## In₄LiY₅ (P4/mmm), at p = 3 GPa
r2SCAN results
lattice constant a: 3.570 Å
lattice constant c: 19.58 Å
density: 6.062 g/cm³
mean distance to the nearest neighbour: 3.179 Å
shortest distance from In to its first shell of neighbours: 3.166 Å
longest distance from In to its first shell of neighbours: 4.033 Å

## ZnLaSi₂ (P2₁/m), -0.75% [100] uniaxial strain
r2SCAN results
lattice constant a: 4.409 Å
lattice constant b: 4.289 Å
lattice constant c: 8.713 Å
density: 5.425 g/cm³
mean distance to the nearest neighbour: 2.620 Å
shortest distance from Zn to its first shell of neighbours: 2.423 Å

## LiMgPdSn-type AlCoFeTi
PBEsol results
lattice constant a: 5.736 Å
density: 6.676 g/cm³
mean distance to the nearest neighbour: 2.484 Å
measured: a = 5.851 Å (powder, room-temperature XRD refinement)

## Al₂Ag₃Sr (P6/mmm), -1.5% [0001] uniaxial strain
r2SCAN results
lattice constant a: 5.821 Å
lattice constant c: 4.202 Å
density: 6.265 g/cm³
mean distance to the nearest neighbour: 2.802 Å
shortest distance from Ag to its first shell of neighbours: 2.690 Å
longest distance from Ag to its first shell of neighbours: 2.910 Å